DFT results

Tl2SiSe3 (space group P-1) by r2SCAN+rVV10 -> bulk modulus 22 GPa
ZnGeO3 ilmenite by DFT (r2SCAN) -> formation energy per atom -1.76 eV atom⁻¹
Ba4Sb3 (space group I-43d) by r2SCAN+rVV10 -> average volume per atom 40.7 Å³/atom
Y3Pt2Zn3 (space group Cmcm), (041) face by DFT (r2SCAN) -> E_vac − EF 3.21 eV
6H-SrIrO3 (space group C2/c) by DFT-PBEsol -> formation energy per atom -1.70 eV atom⁻¹
O3-NaRhO2 by DD-r2SCANH with spin-orbit coupling -> calculated energy gap 3.48 eV [measured: band gap = 1.8 eV (298 K, UV-vis diffuse reflectance)]
alpha-Ge3N4 by hybrid DFT (HSE06) -> calculated Eg^dir 3.91 eV, calculated band-gap energy (incl. SOC) 3.86 eV
orthorhombic LiMgN by r2SCAN+rVV10 -> modulus of elasticity in shear 87 GPa, E-modulus 205 GPa
Sb4As3 (space group R-3m) by r2SCAN+rVV10 -> bulk modulus 42 GPa
Sc3AlN2 (space group P63/mmc), (10-10) surface by r2SCAN+rVV10 -> E_vac − EF 3.14 eV
chalcopyrite ZnSnP2, (001) face by DFT (r2SCAN) (remark: may be polar) -> surface energy γ 1.06 J/m^2
ordered In0.25Ga1.75O3 (space group P-1) by hybrid DFT (HSE06) -> calculated energy gap 3.93 eV